DFT results

| Crystal | Symmetry | System | Method | Remark | Result | expt. |
|---|---|---|---|---|---|---|
| PtAuGe8 | C222 | - | GGA-PBEsol | doubtful | electronic density of states near the Fermi level (within about 0.4 eV) 0.355 states/eV per atom | - |
| Cs2SnF6 | P-3m1 | (11-20) surface, 6.3 Å film | PBE+D3(BJ) | - | theoretical band-gap energy 5.52 eV | - |
| Ti₃F₆Br₂Cl₄ | #12 | - | PW91 | doubtful: it includes the strain energy of another functional's geometry | E_form -2.42 eV atom⁻¹ | - |
| layered hexagonal AlN | P63/mmc | neutral Li interstitial, 32-atom cell, N-rich | MACE-MPA-0 (machine-learned potential) | - | defect formation energy 1.24 eV | - |
| rock salt YS | #225 | - | PET-OMat-S (machine-learned potential) | - | E_form -2.02 eV atom⁻¹ | - |
| SnPb₂Cs₄GeI₁₂ | #6 | - | GGA-PBE | - | harmonic mean of the directional hole effective masses 1.569 m₀; enthalpy of mixing ΔH_mix from the Pmc21 end members Cs₂PbSnI₆ and Cs₂PbGeI₆ 0.525 meV atom⁻¹ | - |
| Tl3As5O9 | P31m | sheet, 1 layer | SCAN | doubtful | electron affinity 5.35 eV | - |
| LaBiO2I2 | - | As substituting for Bi in a sheet, 1 in 4 | PET-MAD-S 1.6 (machine-learned potential) | - | energy of substitution 1.06 eV | - |
| MoAs | #194 | V_Mo⁰ (site 1 of 2), simulation box of 32 atoms | r²SCAN | - | mean radial displacement of the defect's first coordination shell (positive outward) -0.062 Å; maximum atomic displacement in the host lattice 0.065 Å | - |
| ordered PtGe₀.₅Si₀.₅ | - | (100)-oriented slab, thickness ≈ 7 Å, indices referred to the ordered cell, Ti substituted for the outermost Ge | r2SCAN+SOC | - | work function φ 4.33 eV | - |
| Al₂RhCo (110) surface | #123 | 10.4 Å thick layer | r2SCAN+rVV10 | - | net magnetization 0.12 μB per atom | - |
| Sn₄Pt (001) surface | #68 | 13.1 Å thick layer | r²SCAN | - | electronic density of states near the Fermi level (within about 0.2 eV) 0.450 states/eV per atom | - |
| wurtzite LiBr | P63mc | Ag substituting for Li, 1 in 18 | DFT-LDA | - | energy of substitution 2.70 eV | - |
| SnS₂ | #227 | - | r²SCAN | - | theoretical band-gap energy 1.54 eV | SnS2 (hexagonal, P-3m1): band gap = 2.3 eV |
| ordered Sr₀.₂₅Ca₀.₇₅O (112̄0) surface | #166 | 8.6 Å thick layer | SevenNet-l3i5 (machine-learned potential) | - | surface energy σ 1.36 J m⁻² | - |
| Cs2FI | P4/mbm | (100) surface, 4.4 Å film | vdW-DF-C09 | - | surface energy σ 0.27 J m⁻² | - |
| monoclinic Nb₆C₅ (110) surface | #12 | 13.6 Å thick layer | SevenNet-0 (machine-learned potential) | - | surface energy σ 2.28 J m⁻² | - |
| BeTeO₄ | #82 | V_O⁰, simulation box of 30 atoms | r2SCAN+D3(BJ) | - | theoretical width of the largest electronic gap close to EF 2.453 eV; theoretical E_LUMO − E_HOMO 2.453 eV | - |
| rutile MnF₂ | - | Cr_Mn, substitution level 1/8 | GGA-PBE | - | energy of substitution 0.62 eV | - |
| MgZn2Cd2O5 | Cm | - | GGA-PBEsol | - | theoretical band-gap energy 0.44 eV | - |
| GeSiC2 | R3m | neutral Ge vacancy, 28-atom cell | GGA-PBEsol | doubtful: the moment doesn't fit the electron count, so bands are partly filled on this k-mesh | net spin magnetic moment per cell 1.764 μ_B; largest atomic spin magnetic moment 0.171 μ_B | - |
| CdZnO2 | R3m | (11-20) surface, 6.7 Å film | GGA-PBEsol | - | theoretical lowest direct bandgap 0.885 eV | - |
| ordered Ge₀.₂Si₀.₈ | #166 | P_Si (site 2 of 4), substitution level 1/24 | DFT-LDA | - | theoretical width of the largest electronic gap close to EF 0.272 eV; theoretical E_LUMO − E_HOMO 0.000 eV | Ge0.2Si0.8 (alloy, amorphous): optical gap = 1.62 eV (film, hydrogenated (a-Si1-xGex:H), glow discharge) |
| AlYO₃ (112̄0) surface | #167 | 10.5 Å thick layer | GGA-PBE | - | VBM depth below vacuum 6.53 eV | - |
| Mo₂W₂S₅Se₃ | #156 | Sb_W (site 1 of 2), substitution level 1/6 | PBE+D3(BJ) | - | unit-cell parameter a 3.251 Å; cell parameter along the c axis 24.49 Å; avg. dopant–NN distance (6 neighbors) 2.601 Å; volumetric strain based on volume per atom 2.479 % | - |
| ZrTiSi2 | P21/m | (010) surface, 7.4 Å film | GGA-PBEsol | - | electronic density of states near the Fermi level (within about 0.2 eV) 0.604 states/eV per atom | - |
| ordered In₀.₅Ga₀.₅As | #156 | As_Ga⁰, simulation box of 36 atoms | HSE | - | largest atomic spin magnetic moment 0.001 μ_B | - |
| AlGa₄As₂Sb₃ | #1 | - | GGA-PBE | - | unit-cell parameter a 4.266 Å; cell parameter along the b axis 7.370 Å; cell parameter along the c axis 9.516 Å; crystal density 4.990 g/cm^3; nearest-neighbor distance averaged over all atoms 2.569 Å; average distance d_avg from As to the 4 nearest atoms 2.527 Å | - |
| Bi₃Se₄ | #166 | - | DFT-LDA | - | E_form -0.30 eV atom⁻¹ | formation enthalpy = -204.5 kJ/mol (powder, 298 K, EMF of concentration cells) |
| ordered WS₁.₅Se₀.₅ | #164 | Br_Se, substitution level 1/6 | r2SCAN+rVV10 | - | energy of substitution 1.45 eV | - |
| GeS | #160 | C_Ge, biaxial ε∥ = -3% on (0001), doping level 1/16 | GGA-PBE | - | theoretical width of the largest electronic gap close to EF 0.686 eV; theoretical E_LUMO − E_HOMO 0.000 eV | undoped GeS (Pnma): band gap = 1.65 eV |
| ordered CdS₀.₆Se₀.₄ (010) surface | #8 | 8.5 Å thick layer | GGA-PBE | - | electron affinity 4.36 eV | - |